Simulation summary

crystal, symmetry, system, method, remark, theoretical bandgap energy [eV], measured
Pb2ZrSnO6, R3m, +0.8% (0001) biaxial strain, PBE0@PBE, "doubtful: the step to a band edge, which was taken from another method's bands, may not hold here", 5.07, -
AuO2F6, P-1, -2% uniaxial strain along [100], rev-vdW-DF2, -, 0.00, -
Ba2AgAuSb2, P-6m2, on the lattice of Ba2AgAuBi2, LDA, -, 0.00, -
HfTi2O6, C222, -, PBEsol0, -, 6.05, -
SnI2, R-3m, -, PBE0, -, 2.92, SnI2 (C2/m): band gap = 2.4 eV
double perovskite Ca3WO6, -, +0.8% (001) biaxial strain, HSE06@PBE, -, 4.94, "unstrained Ca3WO6 (P21/c): band gap = 3.6 eV (powder, diffuse reflectance)"
InAlO3, R3m, -, HSE06@PBE, -, 3.89, -
WRuO4, Pmmm, -, r²SCAN, -, 0.00, -
NaMnO2, P-1, -, B3LYP, -, 4.06, -
BaCdAsF, P4/nmm, -, HSE06@PBE, -, 1.65, -
rhombohedral MoS2, -, -, HSE06, -, 1.40, -
SnPtS4, P-3m1, +1.5% (0001) biaxial strain, mBJ, -, 0.98, -